Compound, Space group, Method, Cell volume per atom [Å³ per atom], experiment
Nb4Co4Si7, I4/mmm, r²SCAN, 13, -
ZrTi3C2, R-3m, r²SCAN, 14, -
TmPdSn, P-62m, r²SCAN, 21, -
Rb4OBr2, I4/mmm, r²SCAN+rVV10, 35, volume 36.52 Å³/atom (diffraction)
Cs2VF5, P4/mmm, r²SCAN+U, 22, -
TiVTc2, Fm-3m, r²SCAN, 14, -
rocksalt-derived Mg2NbN3, C2/m, r²SCAN, 10, -
Mg2ZrO4, P4322, r²SCAN, 12, -
La3Cu3Bi4, I-43d, HSEsol, 25, -
HfZr3C2, R-3m, r²SCAN, 17, -
Ti2Be17, R-3m, r²SCAN, 9, -
Mn2ZnN, Cmcm, r²SCAN, 12, -
La4Ni3Pb4, R3, r²SCAN, 26, -
Ir2Pt4Si5, P21/m, r²SCAN, 15, -
Zr5Ge2As2, Cmce, GGA-PBEsol, 19, -
Sn3Se4, R-3m, optB86b-vdW, 27, -
Sr2Zn3As2O2, I4/mmm, r²SCAN, 18, -
Sr2Ir3O8, R-3m, r²SCAN, 14, -
beta-tin selenide, -, r²SCAN+rVV10, 26, SnSe (Fm-3m): volume 27.27 Å³/atom (diffraction)
copper pyrovanadate, Fdd2, HSE, 13, volume 12.67 Å³/atom (diffraction)
Cu2Mg(PO4)2, P-1, r²SCAN+U, 11, -
HfIrZn, Cmcm, r²SCAN, 17, -
Ca3AlAs3, Pnma, r²SCAN, 25, -
η-Mo3Mn3C, -, r²SCAN, 13, -